First-principles data

## cubic BaRuO$_3$
GGA-PBE results
magnetic moment: 0.43 μB per atom
expt.: saturation moment per atom 0.16 μB (3C cubic perovskite)

## FeCoB2 (space group P21/m), +4.5% uniaxial strain along [001], other dimensions held
GGA-PBEsol results
density of states within about 0.2 eV of the Fermi level: 0.668 states/eV per atom
spin polarisation near the Fermi level: -66.08 %
largest spin moment on one atom: 1.142 μB
uniaxial stress, positive in tension: 16.45 GPa

## wurtzite CdTe (space group P6$_3$mc)
PET-OMat-S (machine-learned potential) results
volume: 36.4 Å³ per atom
expt.: CdTe (F-43m): volume 34.01 Å³/atom (diffraction)

## monoclinic SnGeSiSe$_6$ (space group P2), +1.6% (100) biaxial strain, out-of-plane dimension fixed
GGA-PBEsol results
energy relative to the unstrained cell: 3.561 meV/atom
mean in-plane stress, positive in tension: 1.012 GPa

## orthorhombic ordered Sn$_{0.5}$Ge$_{0.5}$O$_2$ (space group Cmmm), uniaxially strained by +1.5% along [010], zero transverse strain
PET-MAD-S 1.6 (machine-learned potential) results
remark: without LO-TO splitting
highest zone-center phonon: 784 cm⁻¹

## orthorhombic Ti$_2$Sn$_3$O$_{10}$ (space group Cmm2)
r2SCAN meta-GGA results
calculated band gap: 2.34 eV

## tetragonal AgNa$_2$N (space group P4/mmm)
MS2 results
remark: doubtful: it includes the strain energy of another functional's geometry
formation energy: 0.26 eV per atom

## trigonal InAl$_2$N$_3$ (space group P3m1), ε$_{biax}$ = -1.5% in the (0001) plane
GW (G₀W₀@PBE) results
calculated smallest direct gap: 2.019 eV

## NiCoB2 (space group P21/m)
SevenNet-l3i5 (machine-learned potential) results
remark: without LO-TO splitting
highest zone-center phonon: 687 cm⁻¹

## rock-salt LuS (space group Fm-3m)
GGA-PBE results
elastic constant C44: 18.27 GPa
Poisson's ratio (Hill average): 0.319
longitudinal speed of sound in a polycrystal: 4.259 km/s
transverse speed of sound in a polycrystal: 2.197 km/s
elastic Debye temperature: 272.0 K

## Ag2GaFeTe4 (space group I-4)
GGA-PBEsol results
magnetic moment: 0.43 μB per atom

## monoclinic InAlS$_3$ (space group C2/m)
MACE-MPA-0 (machine-learned potential) results
shear modulus (Hill average): 24.05 GPa
Young's modulus (Hill average): 63.74 GPa

## hexagonal ordered W$_{0.5}$Mo$_{0.5}$S$_2$ (space group P$\bar{6}$m2), ε$_{biax}$ = -1% in the (0001) plane
HSE06@PBE results
calculated band gap: 1.31 eV
expt.: unstrained W0.5Mo0.5S2 (alloy, P63/mmc): band gap 1.4 eV (photoluminescence at ambient conditions)

## hexagonal Nb$_5$MoN$_6$ (space group P$\bar{6}$m2), ε$_{biax}$ = -0.8% in the (0001) plane
MACE-MPA-0 (machine-learned potential) results
energy relative to the unstrained cell: 3.379 meV/atom
mean in-plane stress, positive in tension: -6.373 GPa

## trigonal Ge$_2$InSbTe$_5$ (space group P3m1)
DFT-LDA results
density of states within about 0.2 eV of the Fermi level: 0.337 states/eV per atom

## cubic Cu$_2$O (space group Pn$\bar{3}$m), ε$_{biax}$ = +1.5% in the (001) plane
GGA-PBEsol results
remark: without LO-TO splitting
highest zone-center phonon: 655 cm⁻¹
expt.: unstrained Cu2O (Pn-3m): highest zone-centre phonon 79 meV (Γ4- (Γ15-) mode)